Simulation summary

We ran GGA-PBEsol on Zr2HfCN2 [I4/mmm, tetragonal] (remark: without LO-TO splitting) and found that its top zone-centre optical mode is 570 cm^-1.
When CaC2 [I4/mmm, tetragonal] (+0.8% biaxial strain in the (100) plane) is calculated with r²SCAN (remark: without LO-TO splitting), the top zone-centre optical mode is 1902 cm^-1. In experiments on unstrained CaC2 (I4/mmm), the highest zone-centre phonon is 1858 cm⁻¹ (Raman).
When Os [P63/mmc] is calculated with r²SCAN (remark: without LO-TO splitting), the top zone-centre optical mode is 220 cm^-1.
When In2AlP2As [I-4m2, tetragonal] is calculated with GFN1-xTB (tight binding) (remark: without LO-TO splitting), the top zone-centre optical mode is 364 cm^-1.
When niningerite (MgS) is calculated with GGA-PBEsol (remark: without LO-TO splitting), the top zone-centre optical mode is 244 cm^-1. As measured, it has a highest zone-centre phonon of 240 cm⁻¹ (infrared spectroscopy).
When B1 NaBr (-1% uniaxial strain along [001]) is calculated with GGA-PBEsol (remark: without LO-TO splitting), the top zone-centre optical mode is 150 cm^-1. Experimentally, NaBr (Fm-3m) has a highest zone-centre phonon of 135 cm⁻¹ (film, far-infrared transmission).
When half-Heusler TiCoSb (at 8 GPa) is calculated with AM05 (remark: doubtful: the differences between the cells may be largely numerical noise or rounding; without LO-TO splitting), the top zone-centre optical mode is 302 cm^-1. When TiCoSb (half-Heusler, F-43m) at ambient pressure is measured, the highest zone-centre phonon is 264 cm⁻¹ (300 K, Raman spectroscopy).
When zinc blende BeSe [F-43m, cubic] is calculated with GGA-PBEsol (remark: without LO-TO splitting), the top zone-centre optical mode is 509 cm^-1. Measurements on BeSe (F-43m) find a highest zone-centre phonon of 501 cm⁻¹ (film, Raman scattering).
We ran PET-OMAD-S (machine-learned potential) on NbMo2 [I4/mmm, tetragonal] (remark: without LO-TO splitting) and found that its top zone-centre optical mode is 255 cm^-1.
When LiGa [Fd-3m, cubic] (-2% biaxial strain in the (001) plane) is calculated with MACE-MPA-0 (machine-learned potential) (remark: without LO-TO splitting), the top zone-centre optical mode is 344 cm^-1.
We ran PET-MAD-S 1.6 (machine-learned potential) on Si5Sn [R32, rhombohedral] (remark: without LO-TO splitting) and found that its top zone-centre optical mode is 270 cm^-1.
When NaN3 [R-3m, rhombohedral] is calculated with SevenNet-l3i5+D3(BJ) (machine-learned potential) (remark: without LO-TO splitting), the top zone-centre optical mode is 2211 cm^-1.
We ran r²SCAN on TiAgGa2 [I-4m2, tetragonal] (remark: without LO-TO splitting) and found that its top zone-centre optical mode is 243 cm^-1.
We ran LDA on delafossite CuInO2 [R-3m, rhombohedral] (at 1.5 GPa) (remark: without LO-TO splitting) and found that its top zone-centre optical mode is 695 cm^-1. Measurements on CuInO2 (3-layer polytype, R-3m) at ambient pressure find a highest zone-centre phonon of 678 cm⁻¹ (powder, Raman).
When gray antimony (Sb) (-1% biaxial strain in the (0001) plane) is calculated with GGA-PBEsol (remark: without LO-TO splitting), the top zone-centre optical mode is 136 cm^-1. Experiment gives unstrained Sb (rhombohedral beta-phase (grey arsenic type), R-3m) a highest zone-centre phonon of 149.2 cm⁻¹ (Raman spectroscopy).
When fergusonite LaNbO4 [C2/c, monoclinic] (at 8 GPa) is calculated with PET-OMAD-S (machine-learned potential) (remark: without LO-TO splitting), the top zone-centre optical mode is 780 cm^-1. Experiment gives LaNbO4 (C2/c) a highest zone-centre phonon of 803 cm⁻¹ (at room temperature, by Raman spectroscopy, on a polycrystal).
We ran AM05 on wurtzite ZnS [P6_3mc, hexagonal] (+1% uniaxial strain along [0001]) (remark: without LO-TO splitting) and found that its top zone-centre optical mode is 328 cm^-1. Measurements on unstrained ZnS (F-43m) find a highest zone-centre phonon of 278 cm⁻¹ (at 16 K, by Raman scattering).
We ran PET-OMAD-S+D3(BJ) (machine-learned potential) on ordered Cd0.5Zn0.5S [P-4m2, tetragonal] (-1.2% biaxial strain in the (001) plane) (remark: without LO-TO splitting) and found that its top zone-centre optical mode is 323 cm^-1.
When hcp Cd [P6_3/mmc, hexagonal] is calculated with GGA-PBEsol (remark: without LO-TO splitting), the top zone-centre optical mode is 115 cm^-1.
We ran GGA-PBEsol on CaNi2As2 [I4/mmm] (remark: without LO-TO splitting) and found that its top zone-centre optical mode is 251 cm^-1.
When TaWC [P3m1, trigonal] is calculated with r²SCAN (remark: without LO-TO splitting), the top zone-centre optical mode is 662 cm^-1.
We ran GGA-PBEsol on defect chalcopyrite CdGa2S4 [I-4] (remark: without LO-TO splitting) and found that its top zone-centre optical mode is 359 cm^-1. In experiments on it, the highest zone-centre phonon is 363 cm⁻¹ (single crystal, room-temperature Raman).
When TiWMoAl [F-43m, cubic] is calculated with SevenNet-l3i5 (machine-learned potential) (remark: without LO-TO splitting), the top zone-centre optical mode is 315 cm^-1.
We ran GGA-PBEsol on Nb2WCN2 [P-6m2, hexagonal] (remark: without LO-TO splitting) and found that its top zone-centre optical mode is 692 cm^-1.